Computed values

monoclinic Ga8Se7S (#6) by DFT (LDA) → volume 23.3 Å³/atom
zinc-blende gallium arsenide (#216), +0.75% biaxial strain in the (001) plane by DFT-PBE → density 5.018 g/cm³, mean distance to the nearest neighbour 2.496 Å, shortest distance from As to its first shell of neighbours 2.496 Å, longest distance from As to its first shell of neighbours 2.496 Å, strain normal to the (001) plane -0.629 % [lab value: unstrained GaAs (cubic, F-43m): density = 5307 kg/m³ (single crystal)]
monoclinic InFe2GaO5 (#15) by PBE+U → magnetic moment 0.89 μB/atom
orthorhombic Ru5Rh (#25), +4.5% uniaxial strain along [100] by DFT-PBEsol → density of states within about 0.4 eV of the Fermi level 0.955 states/eV per atom
SiO2 (P212121), +0.75% biaxial strain in the (100) plane by DFT-PBE → calculated smallest direct gap 5.496 eV [lab value: unstrained SiO2 (P42/mnm): optical gap = 8.75 eV (single crystal, 290 K, optical absorption threshold)]
monoclinic Ga3AlB2N6 (#8), at 2.5 GPa by DFT-r2SCAN (remark: doubtful) → hole mass (harmonic mean over directions) 0.724 m_e
cubic VZn3 (#221) by DFT-PBEsol → volume 13.2 Å³/atom [lab value: volume = 14.24 Å³/atom (diffraction)]
SnWS5 (C2), +1.5% shear strain between [010] and [100] by DFT-PBEsol (remark: doubtful: the cells may differ in a second way, such as a distortion that only some of them made, so their differences needn't come from the stated change) → electron effective mass 0.60 m_e
beta-BiI (C2/m), +1.5% uniaxial strain along [100] by r2SCAN+D3(BJ) → lattice constant a 15.06 Å, lattice constant b 4.358 Å, lattice constant c 10.61 Å, density 6.780 g/cm³, mean distance to the nearest neighbour 3.082 Å, shortest distance from I to its first shell of neighbours 3.111 Å [lab value: BiI (beta, monoclinic base-centred, C2/m): a = 14.353, b = 4.423, c = 10.476 Å (single crystal, 296 K, single-crystal X-ray diffraction, on the paper's own axes)]
tetragonal Ta2NbRu3 (#123) by DFT-r2SCAN → volume 15.9 Å³/atom
Co6PtNi (P-6m2) by DFT-r2SCAN → magnetic moment 1.50 μB/atom
B2 MgAg (Pm-3m), +1.5% biaxial strain in the (111) plane by DFT-r2SCAN → volume 18.4 Å³/atom [lab value: unstrained MgAg (Pm-3m): volume = 18.00 Å³/atom (diffraction)]
HfZrSiGeTe8, free-standing 2D crystal, +2% uniaxial strain along a shortest lattice vector, other dimensions held by revPBE → electron affinity 3.94 eV
hexagonal TaWCo6 (#187) by MACE-MPA-0 (machine-learned potential) → lowest optical phonon at the zone centre (negative if imaginary) 94.16 cm⁻¹
monoclinic Mg2Al5 (#12), on the lattice of In2Al5 by DFT (LDA) → density of states within about 0.2 eV of the Fermi level 0.433 states/eV per atom
cubic Sr2HfGeO6 (#225) by DFT (LDA) (remark: doubtful: it includes the strain energy of another functional's geometry) → formation energy -3.29 eV/atom
hexagonal Al2SeS (#187) by r2SCAN+rVV10 (remark: doubtful: it includes the strain energy of another functional's geometry) → formation energy -0.93 eV/atom
cubic CaCl2 (calcium chloride) (#225), +3% biaxial strain in the (001) plane, other dimensions held by AM05 → calculated band gap 4.73 eV [lab value: unstrained CaCl2 (Pnnm): band gap = 10.5 eV (single crystal, XPS and quantum yield)]
CaMgF4 (P4/mmm) by PET-OMat-S (machine-learned potential) → volume 12.2 Å³/atom
cubic Hg3Bi2 (#224) by DFT (LDA) → volume 32.5 Å³/atom
orthorhombic NiAuSn8 (#21), +4.5% uniaxial strain along [001], other dimensions held by DFT-PBE → mean distance to the nearest neighbour 2.788 Å, shortest distance from Au to its first shell of neighbours 2.974 Å, longest distance from Au to its first shell of neighbours 2.980 Å
TaSbO5 (Amm2) by HSE03 → calculated band gap 2.67 eV
monoclinic Ge8SSe7 (#6), +2.4% biaxial strain in the (001) plane, other dimensions held by DFT (LDA) → energy relative to the unstrained cell 7.850 meV/atom, mean in-plane stress, positive in tension 2.572 GPa
cubic Tl3NbSe4 (#217) by DFT-PBE → hole mass (harmonic mean over directions) 0.719 m_e